How well do first-principles methods describe L10 CoPt (P4/mmm)?

Net moment. Calculations give 1.253 μB/atom with HSE06, 1.132 μB/atom with PBE, 1.106 μB/atom with rVV10, 1.049 μB/atom with LDA+SOC, 1.149 μB/atom with vdW-DF, 1.2 μB/atom with r2SCAN+SOC, 1.101 μB/atom with AM05, 1.234 μB/atom with LAK, 1.206 μB/atom with SCAN, 1.139 μB/atom with revTPSS, 1.221 μB/atom with r2SCAN, 1.041 μB/atom with LDA, 1.088 μB/atom with vdW-DF-C09 and 1.101 μB/atom with PBEsol. In the lab it is 1.2 μB/atom.

Volume. Calculations give 13.49 Å³/atom with PBE, 14.17 Å³/atom with vdW-DF, 12.59 Å³/atom with LDA, 12.88 Å³/atom with SCAN+rVV10, 12.99 Å³/atom with vdW-DF-C09, 13.71 Å³/atom with BEEF-vdW, 13.37 Å³/atom with rSCAN, 13.35 Å³/atom with r2SCAN, 13.2 Å³/atom with r2SCAN+rVV10, 12.92 Å³/atom with PBEsol, 13.49 Å³/atom with optB88-vdW, 13.33 Å³/atom with MS2, 13.57 Å³/atom with SevenNet-l3i5 (machine-learned potential) and 13 Å³/atom with revTPSS. Measurements give 13.34 Å³/atom (diffraction).

Lattice constant c. Calculations give 3.664 Å with PBEsol, 3.726 Å with PBE and 3.73 Å with r2SCAN. Measurements give 3.684 Å (diffraction).

Lattice constant a. Calculations give 2.674 Å with r2SCAN, 2.656 Å with PBEsol and 2.691 Å with PBE. Measurements give 2.691 Å (diffraction).